{"compound": "Mg2SnGeN4", "space_group": "Pmn2_1", "system": "uniaxial [100] strain of -1.5%", "method": "GGA-PBEsol", "remark": "without LO-TO splitting", "highest-frequency Γ mode without LO–TO splitting [cm⁻¹]": 717}
{"compound": "CdZnTe2", "space_group": "R3m", "method": "MACE-MPA-0 (machine-learned potential)", "remark": "without LO-TO splitting", "highest-frequency Γ mode without LO–TO splitting [cm⁻¹]": 175}
{"compound": "rock-salt InSe", "system": "uniaxial [001] strain of +3%", "method": "HSE06 hybrid DFT", "remark": "without LO-TO splitting", "highest-frequency Γ mode without LO–TO splitting [cm⁻¹]": 104, "lab value": "unstrained InSe (γ (3R), R3m): highest zone-centre phonon = 225 cm⁻¹ (single crystal, A1 nonpolar mode, Raman scattering)"}
{"compound": "3R-CuInO2", "method": "PBE0", "remark": "without LO-TO splitting", "highest-frequency Γ mode without LO–TO splitting [cm⁻¹]": 678, "lab value": "highest zone-centre phonon = 678 cm⁻¹ (3-layer polytype, powder, Raman)"}
{"compound": "half-Heusler LuPdBi", "method": "HSE06 hybrid DFT", "remark": "without LO-TO splitting", "highest-frequency Γ mode without LO–TO splitting [cm⁻¹]": 143}
{"compound": "Ba2Ta2O7", "space_group": "Cmcm", "system": "pressurized to 20 GPa", "method": "r2SCAN meta-GGA", "remark": "without LO-TO splitting", "highest-frequency Γ mode without LO–TO splitting [cm⁻¹]": 943}
{"compound": "HfVPtS6", "space_group": "P3m1", "method": "rVV10", "remark": "without LO-TO splitting", "highest-frequency Γ mode without LO–TO splitting [cm⁻¹]": 332}
{"compound": "SiC", "space_group": "P4_2/mnm", "method": "r2SCAN meta-GGA", "remark": "without LO-TO splitting", "highest-frequency Γ mode without LO–TO splitting [cm⁻¹]": 927, "lab value": "SiC (3-layer polytype, F-43m): highest zone-centre phonon = 795 cm⁻¹ (Raman)"}
{"compound": "Rb2Li2SeTe", "space_group": "P4mm", "method": "PET-MAD-S 1.6 (machine-learned potential)", "remark": "without LO-TO splitting", "highest-frequency Γ mode without LO–TO splitting [cm⁻¹]": 331}
{"compound": "ScBr2I", "space_group": "P6_3/mmc", "system": "at the lattice parameters of TlBr2I", "method": "DFT-LDA", "remark": "without LO-TO splitting", "highest-frequency Γ mode without LO–TO splitting [cm⁻¹]": 147}
{"compound": "MgY2Rh2", "space_group": "Immm", "system": "pressurized to 1.5 GPa", "method": "GGA-PBEsol", "remark": "without LO-TO splitting", "highest-frequency Γ mode without LO–TO splitting [cm⁻¹]": 331}
{"compound": "Br3F", "space_group": "Cmc2_1", "method": "HSE06+D3", "remark": "without LO-TO splitting", "highest-frequency Γ mode without LO–TO splitting [cm⁻¹]": 535}
{"compound": "Mo2Ge", "space_group": "P4/nmm", "method": "GGA-PBEsol", "remark": "without LO-TO splitting", "highest-frequency Γ mode without LO–TO splitting [cm⁻¹]": 266}
{"compound": "TaW3Mo4", "space_group": "Pmmm", "system": "-1.5% biaxial strain in the (100) plane", "method": "GGA-PBEsol", "remark": "without LO-TO splitting", "highest-frequency Γ mode without LO–TO splitting [cm⁻¹]": 283}
{"compound": "Rb3TaSeTe3", "space_group": "R3m", "method": "PET-OMat-S (machine-learned potential)", "remark": "without LO-TO splitting", "highest-frequency Γ mode without LO–TO splitting [cm⁻¹]": 273}
{"compound": "InGa2N3", "space_group": "P3m1", "method": "r2SCAN meta-GGA", "remark": "without LO-TO splitting", "highest-frequency Γ mode without LO–TO splitting [cm⁻¹]": 728}
{"compound": "TiPt6Pd", "space_group": "P4/mmm", "method": "HSE06 hybrid DFT", "remark": "without LO-TO splitting", "highest-frequency Γ mode without LO–TO splitting [cm⁻¹]": 203}
{"compound": "TiRhAg2", "space_group": "I4/mmm", "system": "at 4.5 GPa", "method": "r2SCAN meta-GGA", "remark": "without LO-TO splitting", "highest-frequency Γ mode without LO–TO splitting [cm⁻¹]": 239}
{"compound": "GaAlB2P4", "space_group": "Amm2", "system": "biaxial ε∥ = -2%, (001) plane", "method": "GGA-PBEsol", "remark": "without LO-TO splitting", "highest-frequency Γ mode without LO–TO splitting [cm⁻¹]": 689}
{"compound": "Cu2CaCl4", "space_group": "P-42m", "method": "r2SCAN meta-GGA", "remark": "without LO-TO splitting", "highest-frequency Γ mode without LO–TO splitting [cm⁻¹]": 279}
{"compound": "Rb2HgSnTe4", "space_group": "I-42m", "method": "GGA-PBEsol", "remark": "without LO-TO splitting", "highest-frequency Γ mode without LO–TO splitting [cm⁻¹]": 183}
{"compound": "Na2ZnSnSeTe3", "space_group": "Cm", "method": "r2SCAN meta-GGA", "remark": "without LO-TO splitting", "highest-frequency Γ mode without LO–TO splitting [cm⁻¹]": 216}
{"compound": "Cu2GaAlS4", "space_group": "I-4", "method": "r2SCAN meta-GGA", "remark": "without LO-TO splitting", "highest-frequency Γ mode without LO–TO splitting [cm⁻¹]": 437}
{"compound": "RbKZnSn", "space_group": "P2_1/m", "system": "biaxial ε∥ = +1.2%, (001) plane", "method": "HSE06 hybrid DFT", "remark": "without LO-TO splitting", "highest-frequency Γ mode without LO–TO splitting [cm⁻¹]": 229}